DFT results

Na3MoO4Cl (space group P4/nmm) by rev-vdW-DF2 => unit-cell parameter a 7.499 angstrom, lattice parameter c 5.329 angstrom; vs observed: a = 7.494, c = 5.341 Å (296 K, diffraction)
orthorhombic GdFeO3 (space group Pnma, #62) by r²SCANh => local spin moment on Gd 6.88 Bohr magnetons, local spin moment on Fe 3.93 Bohr magnetons